{"compound": "rock-salt YAs", "space_group": "Fm-3m", "method": "PBEsol", "ρ_calc [g cm⁻³]": 5.729, "average nearest-neighbor distance [Å]": 2.874, "cell length a [Å]": 5.748, "average distance from the Y site to its 6 nearest neighbors [Å]": 2.874, "observed": "density = 5.59 g/cm³ (298 K), a = 5.786 Å (NaCl type)"}
{"compound": "D022 VAl3", "space_group": "I4/mmm", "method": "PBEsol", "ρ_calc [g cm⁻³]": 3.801, "average nearest-neighbor distance [Å]": 2.643, "cell length a [Å]": 3.738, "cell length c [Å]": 8.247, "average distance from the V site to its 12 nearest neighbors [Å]": 2.736, "observed": "a = 3.777, c = 8.324 Å (powder X-ray diffraction)"}